Cr2TiZr2N5 (R3m)
functional: MACE-MPA-0 (machine-learned potential)
volume: 10.1 Å3/atom

ordered CdSe0.2Te0.8 (I-4)
functional: r²SCAN
harmonic mean of the directional hole effective masses: 0.211 m0

Ta3Ni (Pm-3n)
functional: MACE-MPA-0 (machine-learned potential)
longitudinal acoustic velocity (polycrystalline average): 4.296 km s⁻¹
transverse elastic wave velocity in the polycrystal: 2.340 km s⁻¹
elastic-constant Debye temperature TD: 307.5 K

CrCo4Al3 (P4/mmm)
functional: MACE-MPA-0 (machine-learned potential)
lowest Γ-point phonon frequency excluding acoustic modes (imaginary reported as negative): 116.2 cm-1

Sr3SnHf2O9 (P4/mmm), at 1.5 GPa
functional: HSE06@PBE
calculated minimum direct energy gap: 5.151 eV

C12H8N2O4 (P-1)
functional: r²SCAN+D3(BJ)-ATM
volume: 9.3 Å3/atom
experiment: volume 9.78 Å³/atom (298 K, diffraction)

B8 beryllium selenide, at 2 GPa
functional: HISS
calculated E_gap: 1.31 eV
experiment: BeSe (F-43m) at ambient pressure: band gap 4.2 eV

B2 LuZn (Pm-3m), -0.8% biaxial strain in the (001) plane
functional: PBEsol
density of states within about 0.2 eV of the Fermi energy: 0.856 states/eV per atom
average Fermi velocity: 3.939 10⁵ m/s
strain energy: 0.693 meV per atom
mean in-plane normal stress in the tension-positive convention: -0.750 GPa

Li3PSe4 (lithium tetraselenophosphate) (Pmn2_1), -2.4% biaxial strain in the (010) plane
functional: LDA
calculated E_gap: 1.77 eV

Sc2Te2ClBr (Cm)
functional: vdW-DF-cx
harmonic mean of the directional hole effective masses: 0.759 m0

body-centered cubic argon
functional: LDA
volume: 30.4 Å3/atom

Ti5Fe4Rh (P4/mmm)
functional: TM
volume: 13.0 Å3/atom

TiTa5Al2 (P-4m2)
functional: PBEsol
density of states within about 0.2 eV of the Fermi energy: 1.389 states/eV per atom

Sn2GeZnS4 (Pm)
functional: rVV10
remark: without LO-TO splitting
highest-frequency Γ mode without LO–TO splitting: 313 cm-1

YLuN2 (P-3m1), at 16 GPa
functional: MS1
median of the optical transition energies: 2.831 eV

V5Al2C3 (R-3m), +3% shear strain between [1-100] and [11-20]
functional: HISS
calculated E_gap: 0.00 eV

BaCaHgAs2 (Cmc2_1)
functional: PET-MAD-S 1.6 (machine-learned potential)
remark: without LO-TO splitting
highest-frequency Γ mode without LO–TO splitting: 231 cm-1

Ba2BiBr (R-3m), -2% biaxial strain in the (0001) plane
functional: HSE06
cell parameter a: 4.965 Å
c: 24.21 Å
volumetric mass density: 5.432 g/cm³
average distance from each atom to its closest neighbor: 3.468 Å
shortest Ba–X distance (X in the first shell): 3.428 Å
maximum first-shell bond length around barium: 3.586 Å

TiAgAl (P63/mmc)
functional: SG4
lowest Γ-point phonon frequency excluding acoustic modes (imaginary reported as negative): 83.24 cm-1

SrLaRu2Ge2 (P4mm)
functional: r²SCAN+SOC
density of states within about 0.2 eV of the Fermi energy: 0.694 states/eV per atom

HfTiZr2Ta4Ge4 (P4mm), +1% uniaxial strain along [100]
functional: r²SCAN
density of states within about 0.4 eV of the Fermi energy: 0.489 states/eV per atom
strain energy: 0.304 meV per atom
uniaxial stress (tension positive): 0.665 GPa

PdCu8 (I4/mmm), -1.2% uniaxial strain along [001]
functional: PET-OMAD-S (machine-learned potential)
strain energy: 0.395 meV per atom
uniaxial stress (tension positive): -0.874 GPa

In4GaSb5 (R-3m), at 1 GPa
functional: r²SCAN
volume: 26.8 Å3/atom

Pb6CdSTe6 (R3m)
functional: PET-MAD-S 1.6 (machine-learned potential)
lowest Γ-point phonon frequency excluding acoustic modes (imaginary reported as negative): 21.07 cm-1

HgCdSeTe (R3m)
functional: LDA
remark: without LO-TO splitting
highest-frequency Γ mode without LO–TO splitting: 189 cm-1

WCrPd4 (P4/mmm), on the lattice of WMoPd4
functional: PBEsol+SOC
density of states within about 0.2 eV of the Fermi energy: 0.997 states/eV per atom

Sn2TiS6 (P-31m)
functional: LDA
remark: without LO-TO splitting
highest-frequency Γ mode without LO–TO splitting: 332 cm-1

manganese aluminum boride MAB phase
functional: r²SCAN
cell parameter a: 2.868 Å
cell length b: 11.04 Å
c: 2.813 Å
volumetric mass density: 5.909 g/cm³
average distance from each atom to its closest neighbor: 1.994 Å
shortest B–X distance (X in the first shell): 1.741 Å
experiment: a = 2.923, b = 11.07, c = 2.899 Å (powder X-ray diffraction, on the paper's own axes)

Zr6GaN (R-3)
functional: PBEsol
ΔEf: -0.62 eV atom⁻¹

MoAu5 (Cmmm)
functional: BEEF-vdW
remark: not the ground state
volume: 18.4 Å3/atom

Ga2BiSbO8 (Immm)
functional: MS1
volume: 11.5 Å3/atom

Cd4SeTeS2 (Amm2), +0.8% biaxial strain in the (100) plane
functional: r²SCAN
cell parameter a: 4.299 Å
cell length b: 8.731 Å
c: 12.29 Å
volumetric mass density: 5.186 g/cm³
average distance from each atom to its closest neighbor: 2.615 Å
shortest Se–X distance (X in the first shell): 2.671 Å